DFT results

When Sr2CrO4 (I4/mmm) is measured, the band gap is 0.3 eV (film, in-plane optical conductivity). Calculations on K2NiF4-type Sr2CrO4 with PBEsol+DMFT at 600 K, paramagnetic yield an effective mass enhancement from dynamical mean-field theory of 3.48, a DMFT electronic specific heat coefficient per formula unit of 44.2 mJ/(mol K²), a maximum DMFT instantaneous local moment √⟨m_z²⟩ of 2.31 μ_B, a maximum persistent local magnetic moment along one axis in the paramagnetic state (DMFT) of 1.82 μ_B and a paramagnetic DMFT band gap of 0.0 eV. With r²SCAN+DMFT at 600 K, paramagnetic, we obtain for Ba2NbO4 (I4/mmm) an effective mass enhancement from dynamical mean-field theory of 1.44, a DMFT electronic specific heat coefficient per formula unit of 11.7 mJ/(mol K²), an instantaneous on-site magnetic moment m_inst (DMFT) of 1.467 μ_B, a long-time μ_loc (DMFT) of 0.37 μ_B and a paramagnetic DMFT band gap of 0.0 eV. With PBEsol+DMFT at 600 K, paramagnetic, we obtain for orthorhombic HfTi3N4 (Cmmm) an effective mass enhancement from dynamical mean-field theory of 1.21, a DMFT electronic specific heat coefficient per formula unit of 9.5 mJ/(mol K²), an instantaneous on-site magnetic moment m_inst (DMFT) of 1.447 μ_B, a long-time μ_loc (DMFT) of 0.12 μ_B and a paramagnetic DMFT band gap of 0.0 eV. With r²SCAN+DMFT at 600 K, paramagnetic, we obtain for monoclinic ScNb2O6 (P2_1/c) an effective mass enhancement from dynamical mean-field theory of 1.29, a DMFT electronic specific heat coefficient per formula unit of 12.6 mJ/(mol K²), an instantaneous on-site magnetic moment m_inst (DMFT) of 1.39 μ_B, a long-time μ_loc (DMFT) of 0.20 μ_B and a paramagnetic DMFT band gap of 0.0 eV.